{"formula": "Mo3ReSe8", "sg": "Imm2", "case": "P substituting for Se (site 4 of 4), 1 in 16", "xc": "DFT-r2SCAN", "density of states within about 0.4 eV of the Fermi level [states/eV per atom]": 0.192}
{"formula": "Ag2 As1 Se4 Sn1", "sg": "P1", "case": "neutral missing As atom (v(As)), calculated in a cell of 32 atoms", "xc": "DFT-r2SCAN", "remark": "doubtful: the cells may differ in a second way, such as a distortion that only some of them made, so their differences needn't come from the stated change", "density of states within about 0.4 eV of the Fermi level [states/eV per atom]": 0.298}
{"formula": "Cr2 Fe1 Pt9", "sg": "P4/mmm", "case": "neutral missing Fe atom (v(Fe)), calculated in a cell of 48 atoms", "xc": "DFT-r2SCAN", "density of states within about 0.4 eV of the Fermi level [states/eV per atom]": 0.965, "spin polarisation near the Fermi level [%]": 37.85, "net spin moment of the cell [μB]": 39.03, "largest spin moment on one atom [μB]": 3.612}
{"formula": "Nb1 S1 Se3 W1", "sg": "Pmn21", "xc": "HSE06+D3(BJ)", "density of states within about 0.4 eV of the Fermi level [states/eV per atom]": 0.299}
{"formula": "Al5 Ni1 Ta1 Ti1", "sg": "P4/mmm", "xc": "SOGGA", "density of states within about 0.4 eV of the Fermi level [states/eV per atom]": 0.746, "spin polarisation near the Fermi level [%]": 2.36, "largest spin moment on one atom [μB]": 0.399}
{"formula": "Hf1 Mg2 Sc3", "sg": "P4/mmm", "case": "Cu replacing Mg (Cu(Mg)), 1 out of 8", "xc": "HISS", "density of states within about 0.4 eV of the Fermi level [states/eV per atom]": 0.639}
{"formula": "Ni7 V1", "sg": "P-6m2", "xc": "optB86b-vdW", "density of states within about 0.4 eV of the Fermi level [states/eV per atom]": 1.601}
{"formula": "Y8C3NSe4", "sg": "R-3m", "case": "Zr substituting for Y (next to 2 C and 1 N), 3.12% Zr", "xc": "r2SCAN+SOC", "density of states within about 0.4 eV of the Fermi level [states/eV per atom]": 0.194}
{"formula": "Mn3Al", "sg": "Pm-3m", "xc": "DFT-PBEsol", "density of states within about 0.4 eV of the Fermi level [states/eV per atom]": 1.361, "spin polarisation near the Fermi level [%]": 37.95, "largest spin moment on one atom [μB]": 1.503, "magnetocrystalline anisotropy (positive for an easy axis) [meV/atom]": 0.000, "magnetocrystalline anisotropy per volume (positive for an easy axis) [MJ/m³]": 0.000, "orbital moment of the most magnetic element [μB]": 0.009}
{"formula": "B1 Ru2 Si2 Y2", "sg": "C2/m", "case": "Ga replacing B (Ga(B)), 1 out of 4", "xc": "optB88-vdW", "density of states within about 0.4 eV of the Fermi level [states/eV per atom]": 0.459}
{"formula": "Al3 Ca2 Pt4 Si1", "sg": "P-4m2", "case": "Ga replacing Al (Ga(Al)) (5-fold site), 1 out of 12", "xc": "BEEF-vdW", "density of states within about 0.4 eV of the Fermi level [states/eV per atom]": 0.485}
{"formula": "Ag1 Ga4 Zn5", "sg": "R-3m", "case": "neutral N interstitial (N(i)), calculated in a cell of 40 atoms", "xc": "DFT-PBEsol", "density of states within about 0.4 eV of the Fermi level [states/eV per atom]": 0.293}
{"formula": "Rh3 Sc2 Y1", "sg": "P4/mmm", "case": "Ir replacing Rh (Ir(Rh)) (13-fold site), 1 out of 12", "xc": "DFT-HSE06", "density of states within about 0.4 eV of the Fermi level [states/eV per atom]": 0.295}
{"formula": "Hf1 N4 Nb2 Zr1", "sg": "P3m1", "case": "neutral Nb on the Zr site (Nb(Zr)), calculated in a cell of 32 atoms", "xc": "DFT-HSE06", "density of states within about 0.4 eV of the Fermi level [states/eV per atom]": 0.196}
{"formula": "In1 Rh1 Zn1 Zr1", "sg": "F-43m", "case": "neutral missing Zn atom (v(Zn)), calculated in a cell of 32 atoms", "xc": "DFT (LDA)", "density of states within about 0.4 eV of the Fermi level [states/eV per atom]": 0.506}
{"formula": "Cu2Sb-type MnAlGe", "sg": "P4/nmm", "measured": "ordered moment 1.4 μB (powder, for Mn, neutron diffraction)", "xc": "r2SCAN+rVV10", "density of states within about 0.4 eV of the Fermi level [states/eV per atom]": 0.345, "spin polarisation near the Fermi level [%]": 32.08, "largest spin moment on one atom [μB]": 2.622}